First-principles data

At the DD-r²SCANH with spin-orbit coupling level, Zn₄O₉As₂ [P2₁/c, monoclinic] shows a theoretical VBM–CBM gap of 5.20 eV.
At the an optimally tuned hybrid with spin-orbit coupling level, Ca₂BaO₃ [P-3m1, trigonal] shows a theoretical VBM–CBM gap of 4.77 eV.
According to HSE06, β-NaVO3 [Pnma] has a theoretical VBM–CBM gap of 4.69 eV. When NaVO3 (C2/c) is measured, the band gap is 3.1 eV (powder, 295 K, diffuse reflectance).
According to r2SCAN, K₂MgMoO₁₀P₂ [P1, triclinic] has a theoretical VBM–CBM gap of 2.67 eV.
According to HSE06, Bi₃AsTe₆ [R3m, rhombohedral] (remark: without spin-orbit coupling) has a theoretical VBM–CBM gap of 0.48 eV.
According to PBE0, ZnCa₇Sr₂₄O₃₂ [R3m, rhombohedral] has a theoretical VBM–CBM gap of 5.26 eV.
According to HSE06, CuAu-ordered copper indium telluride has a theoretical VBM–CBM gap of 0.85 eV. Experimentally, CuInTe2 (chalcopyrite, I-42d) has a band gap of 0.95 eV (298 K).
According to HSE06, zirconium nitride fluoride [P2₁/m, monoclinic] has a theoretical VBM–CBM gap of 3.01 eV.
According to HSE06, Mg₂CaP₂ [P-3m1, trigonal] has a theoretical VBM–CBM gap of 2.08 eV.
At the HSE06 level, titanium dioxide-II shows a theoretical VBM–CBM gap of 4.19 eV. Experimentally, TiO2 (Pbcn) has a band gap of 3.18 eV (powder, nanostructure, valence-loss EELS and UV-VIS diffuse reflectance).
At the HSE06 level, MoDyB₄ [Pbam, orthorhombic] (remark: 4f levels left out) shows a theoretical VBM–CBM gap of 0.48 eV.
At the G0W0 with spin-orbit coupling level, SrP3 [C2/m] shows a theoretical VBM–CBM gap of 1.34 eV.
According to r²SCAN+rVV10, Ag3MnF7 [Cm] has a theoretical VBM–CBM gap of 1.37 eV.
According to r²SCAN+rVV10, ScYO₂ [R-3m, rhombohedral] has a theoretical VBM–CBM gap of 0.00 eV.
At the r²SCAN+rVV10 level, PdBaGe₂ [Pmmn, orthorhombic] shows a theoretical VBM–CBM gap of 0.00 eV.
At the G0W0 with spin-orbit coupling level, Ag8Cd3ZnSi4Te8Se8 [C2] shows a theoretical VBM–CBM gap of 1.32 eV.
At the HSE06 level, Al₂Cu₂TeSe₃ [C2, monoclinic] shows a theoretical VBM–CBM gap of 2.09 eV.
At the r²SCAN+U level, V₃ZrO₉ [Cc, monoclinic] shows a theoretical VBM–CBM gap of 0.60 eV.
According to HSEsol, Zn₇Cd₁₆PbSe₁₆S₈ [Pm, monoclinic] has a theoretical VBM–CBM gap of 1.51 eV.
At the HSE06 level, AlCaNaSi₂O₇ [P2₁, monoclinic] shows a theoretical VBM–CBM gap of 6.49 eV.
According to HSE06, Ba₂GeAs₂ [P2₁/c, monoclinic] has a theoretical VBM–CBM gap of 0.91 eV.
According to r²SCANh, Sr24HfGe7O40 [Imm2] has a theoretical VBM–CBM gap of 4.29 eV.
At the HSE06 level, IrP₃O₉ [P-1, triclinic] shows a theoretical VBM–CBM gap of 4.29 eV.
According to HSE06, ZrCuNaSe₃ [Cmcm, orthorhombic] has a theoretical VBM–CBM gap of 0.93 eV. As measured, ZrCuNaSe3 (Pnma) has a band gap of 1.0 eV (powder, diffuse reflectance).
At the HSE06 level, In₅KS₈ [C2/m, monoclinic] shows a theoretical VBM–CBM gap of 2.33 eV.
According to DD-r²SCANH, boron nitride [P6₃/mmc, hexagonal] has a theoretical VBM–CBM gap of 6.08 eV. In experiments on it, the band gap is 6.4 eV (hexagonal, approximate).
According to r2SCAN, Pd₈As₂P [C2/m, monoclinic] has a theoretical VBM–CBM gap of 0.00 eV.
According to r²SCANh, CaCd11Zn4S16 [I-42m] has a theoretical VBM–CBM gap of 2.46 eV.
According to HSE06, Nb₇RuBa₈O₂₈ [P1, triclinic] has a theoretical VBM–CBM gap of 2.57 eV.
At the r²SCAN+rVV10 level, BiSb3Te6 [Pmc21] shows a theoretical VBM–CBM gap of 0.63 eV. Measurements on BiSb3Te6 (alloy, R-3m) find a band gap of 0.17 eV (FTIR absorption edge).
At the HSEsol level, Ba3(BO3)As [P63/mmc] shows a theoretical VBM–CBM gap of 2.15 eV.
According to HSE06, lutetium pyrosilicate [C2/m, monoclinic] has a theoretical VBM–CBM gap of 6.52 eV. As measured, Lu2Si2O7 (C2/m) has an optical gap of 7.15 eV (10 K, exciton peak in synchrotron VUV luminescence excitation).